Simulation summary

Formula; Symmetry; Method; Result; experimental value
iron germanide (Fe2Ge3); P-4c2; vdW-DF-cx; cell volume per atom 13.3 Å³ per atom; -
ytterbium silver germanide (YbAgGe); P-62m; r²SCAN+rVV10; Yb spin moment 0.38 μB; ordered moment 1.62 μB (for Yb, neutron diffraction)
CsCl-type cesium auride; -; vdW-DF-cx; unit cell dimension a 4.182 Å; a = 4.263 Å (X-ray diffraction)
RbFeMo2O8 (rubidium iron molybdate); P-3m1; PBE0; theoretical band gap 4.68 eV; -